DFT results

| formula | space group | case | functional | remark | result | expt. |
|---|---|---|---|---|---|---|
| GaAlS<sub>3</sub> | Cmc2<sub>1</sub> | - | r²SCAN+D3(BJ) | - | length of lattice vector a 3.591 Å; cell length b 18.43 Å; c 5.861 Å; D<sub>calc</sub> 3.302 g/cm^3; average nearest-neighbour interatomic distance 2.275 Å | - |
| C<sub>10</sub>H<sub>2</sub>F<sub>4</sub>O<sub>2</sub>S | P-1 | - | HSE06+D3 | - | length of lattice vector a 5.705 Å; cell length b 8.251 Å; c 10.96 Å; D<sub>calc</sub> 1.894 g/cm^3; average nearest-neighbour interatomic distance 1.308 Å | a = 5.802 Å (single crystal, 120 K, single-crystal X-ray diffraction, on the paper's own axes) |
| hafnium silicate (HfSiO<sub>4</sub>) | I4<sub>1</sub>/amd | -1.5% uniaxial strain parallel to [110] | r²SCAN | - | length of lattice vector a 6.537 Å; c 5.977 Å; D<sub>calc</sub> 7.039 g/cm^3; average nearest-neighbour interatomic distance 1.702 Å; minimum first-shell coordination distance d<sub>min</sub> of Hf 2.098 Å; d<sub>max</sub> from Hf to its first coordination shell 2.261 Å | unstrained HfSiO4 (hafnon, I41/amd): a = 6.573, c = 5.964 Å, density 6.97 g/cm³ (calculated from X-ray cell, synthetic) |
| Ba<sub>2</sub>RuZnO<sub>6</sub> | Fm-3m | - | r²SCAN | not the ground state | length of lattice vector a 8.068 Å; D<sub>calc</sub> 6.794 g/cm^3; average nearest-neighbour interatomic distance 2.131 Å | - |
| Fe<sub>3</sub>Sn<sub>2</sub> | R-3m | +3% (0001) biaxial strain | GGA-PBEsol | - | length of lattice vector a 5.405 Å; c 19.08 Å; D<sub>calc</sub> 8.357 g/cm^3; average nearest-neighbour interatomic distance 2.573 Å; minimum first-shell coordination distance d<sub>min</sub> of Fe 2.494 Å; d<sub>max</sub> from Fe to its first coordination shell 2.867 Å | unstrained Fe3Sn2 (rhombohedral, R-3m): a = 5.344, c = 19.845 Å |
| cobalt (Co) | Cmcm | ferromagnetic | r²SCAN | - | length of lattice vector a 2.445 Å; cell length b 9.286 Å; c 7.579 Å; D<sub>calc</sub> 9.098 g/cm^3; average nearest-neighbour interatomic distance 2.372 Å | Co (α, hexagonal, P63/mmc): density 8.85 g/cm³ (293 K) |
| InGa<sub>2</sub>AlP<sub>4</sub> | I-4 | - | HSE | - | length of lattice vector a 5.575 Å; c 11.12 Å; D<sub>calc</sub> 3.894 g/cm^3; average nearest-neighbour interatomic distance 2.389 Å | - |
| Hf<sub>6</sub>CoSe<sub>2</sub> | P-62m | - | r²SCAN | - | length of lattice vector a 7.437 Å; c 3.494 Å; D<sub>calc</sub> 12.78 g/cm^3; average nearest-neighbour interatomic distance 2.702 Å | - |
| boron monoselenide (BSe) | R-3m | - | r²SCAN+rVV10 | - | length of lattice vector a 3.257 Å; c 21.24 Å; D<sub>calc</sub> 4.585 g/cm^3; average nearest-neighbour interatomic distance 1.888 Å; minimum pair distance r<sub>min</sub> around B sites 1.682 Å | - |
| CoPt<sub>4</sub> | I4/mmm | +1.6% (001) biaxial strain | GGA-PBEsol | - | length of lattice vector a 2.764 Å; c 18.79 Å; D<sub>calc</sub> 19.41 g/cm^3; average nearest-neighbour interatomic distance 2.665 Å; minimum first-shell coordination distance d<sub>min</sub> of Co 2.599 Å; d<sub>max</sub> from Co to its first coordination shell 2.764 Å | - |
| Hf2Pt3Cu3 | Pmmm | at 1.5 GPa | r²SCAN | - | length of lattice vector a 3.953 Å; cell length b 4.005 Å; c 7.635 Å; D<sub>calc</sub> 15.56 g/cm^3; average nearest-neighbour interatomic distance 2.742 Å; minimum first-shell coordination distance d<sub>min</sub> of Pt 2.743 Å | - |
| MgBeZn<sub>4</sub>S<sub>6</sub> | Cm | +1% uniaxial strain parallel to [100] | HSE | - | length of lattice vector a 6.632 Å; cell length b 11.33 Å; c 6.196 Å; D<sub>calc</sub> 3.475 g/cm^3; average nearest-neighbour interatomic distance 2.257 Å; minimum first-shell coordination distance d<sub>min</sub> of S 2.119 Å | - |